Experimentally, unstrained TaC (Fm-3m) has a volume of 11.04 Å³/atom (diffraction). Within r2SCAN, cubic TaC (biaxial ε<sub>∥</sub> = -0.5%, (001) plane) is found to have an atomic volume of 11.0 Å3/atom.
Experiment gives unstrained ScB2 (P6/mmm) a volume of 10.08 Å³/atom (diffraction). Within PBEsol, AlB2-type ScB<sub>2</sub> (biaxial ε<sub>∥</sub> = +1.6%, (10-10) plane) is found to have an atomic volume of 10.1 Å3/atom.
ordered AlSb<sub>0.25</sub>As<sub>0.75</sub> in P-43m, cubic was studied in PET-OMAD-S (machine-learned potential), where its atomic volume equals 24.4 Å3/atom.
Experimentally, RbI (Fm-3m) has a volume of 49.47 Å³/atom (diffraction). Within r2SCAN, CsCl-type RbI in Pm-3m, cubic is found to have an atomic volume of 43.6 Å3/atom.
As measured, AgBr (Fm-3m) at ambient pressure has a volume of 24.07 Å³/atom (diffraction). Within GFN1-xTB (tight binding), B1 AgBr (at 6 GPa) is found to have an atomic volume of 23.0 Å3/atom.
Experiment gives CeO2 (Fm-3m) a volume of 13.20 Å³/atom (diffraction). ceria (CeO<sub>2</sub>) was studied in LAK, where its atomic volume equals 13.8 Å3/atom.
In the lab, YB2 (P6/mmm) shows a volume of 12.12 Å³/atom (diffraction). Within PET-MAD-S 1.6 (machine-learned potential), AlB2-type YB<sub>2</sub> is found to have an atomic volume of 12.2 Å3/atom.
Within PET-OMAD-S (machine-learned potential), ordered Si<sub>0.5</sub>Ge<sub>0.5</sub> in Imm2, orthorhombic is found to have an atomic volume of 22.4 Å3/atom.